First-principles data

formula & space group & system & experiment & method & remark & calculated smallest direct gap [eV] \\
\hline
Ga$_4$Al$_2$PAs$_5$ & Cm, monoclinic & - & - & PBE0@PBE & - & 2.430 \\
AlB3N4 & R3m & at 4.5 GPa & - & HSE06+D3(BJ) & - & 5.395 \\
ordered Ga$_{0.5}$Al$_{0.5}$Sb & Pmc2$_1$, orthorhombic & - & - & r²SCAN+D3(BJ) & - & 0.813 \\
Ba$_2$TiSnO$_6$ & Fm$\bar{3}$m, cubic & +1.6% biaxial strain in the (001) plane & - & DFT-PBEsol & - & 2.827 \\
Pb$_2$LaNbO$_6$ & Pmm2, orthorhombic & -1% uniaxial strain along [001] & - & PBE0@PBE & - & 3.839 \\
ordered Ga$_{0.8}$Al$_{0.2}$P & R3m, rhombohedral & -1.5% biaxial strain in the (0001) plane & - & DFT (LDA) & - & 1.971 \\
indium vanadate (InVO$_4$) & I4$_1$/a, tetragonal & on the lattice of YVO4 & - & DFT-PBE & - & 1.689 \\
Li$_2$NbVF$_6$ & R3, rhombohedral & - & - & PW91 & doubtful & 0.542 \\
ordered W$_{0.5}$Mo$_{0.5}$S$_2$ & P$\bar{6}$m2, hexagonal & - & W0.5Mo0.5S2 (alloy, 2H, P63/mmc): smallest direct gap = 1.94 eV (80 K, reflectance spectroscopy) & HSE06@PBE & - & 1.940 \\
InB$_5$N$_6$ & P$\bar{6}$2m, hexagonal & - & - & DFT-HSE06 & - & 4.527 \\
strontium zirconate (SrZrO$_3$) & Imma, orthorhombic & - & - & DFT-HSE06 & - & 5.362 \\
ZrPtS$_4$ & - & sheet, +2% uniaxial strain in its plane, at right angles to a shortest lattice vector & - & HSE06@PBE & - & 2.032 \\